{"compound": "GaCrS3", "space_group": "Fddd", "method": "DFT (PBE)", "formation energy per atom [eV atom⁻¹]": -0.7}
{"compound": "GdMg2Tl5", "space_group": "P4/mmm", "method": "r2SCAN meta-GGA", "formation energy per atom [eV atom⁻¹]": -0.1}
{"compound": "Ba3In2W2O12", "space_group": "P-4m2", "method": "r2SCAN meta-GGA", "formation energy per atom [eV atom⁻¹]": -2.6}
{"compound": "NaLiGeF6", "space_group": "R3", "method": "r²SCANh", "formation energy per atom [eV atom⁻¹]": -3.0}
{"compound": "Co3ZnGe2", "space_group": "P6/mmm", "method": "r2SCAN meta-GGA", "formation energy per atom [eV atom⁻¹]": 0.0}
{"compound": "Li5TaS4Cl2", "space_group": "Amm2", "method": "HSE06 hybrid DFT", "formation energy per atom [eV atom⁻¹]": -1.5}
{"compound": "Na2MoPdAs2", "space_group": "P21/m", "method": "r2SCAN meta-GGA", "formation energy per atom [eV atom⁻¹]": -0.5}
{"compound": "PtCuGa", "space_group": "Imm2", "method": "r2SCAN meta-GGA", "formation energy per atom [eV atom⁻¹]": -0.4}
{"compound": "C5H10N2S2", "space_group": "C2/c", "method": "r²SCAN+D4", "formation energy per atom [eV atom⁻¹]": 0.0}
{"compound": "Li4RuO5", "space_group": "I4/m", "method": "r2SCAN meta-GGA", "formation energy per atom [eV atom⁻¹]": -1.7}
{"compound": "Rb3Cr2Cl9", "space_group": "R3m", "method": "r²SCAN+U", "formation energy per atom [eV atom⁻¹]": -1.8}
{"compound": "EuGe", "space_group": "Cmcm", "method": "r²SCAN+rVV10", "formation energy per atom [eV atom⁻¹]": -0.8}
{"compound": "AgPbVO4", "space_group": "P-1", "method": "r2SCAN meta-GGA", "formation energy per atom [eV atom⁻¹]": -1.7}
{"compound": "Sc3Ta2N4", "space_group": "P-3m1", "method": "r2SCAN meta-GGA", "formation energy per atom [eV atom⁻¹]": -1.8}
{"compound": "Pt5InAs", "space_group": "P4/mmm", "method": "DFT (PBE)", "formation energy per atom [eV atom⁻¹]": -0.3}
{"compound": "Pd2In", "space_group": "Pnma", "method": "DFT (PBE)", "formation energy per atom [eV atom⁻¹]": -0.5, "experiment": "formation enthalpy = -181.2 kJ/mol (powder, 320 K, liquid-tin solution calorimetry)"}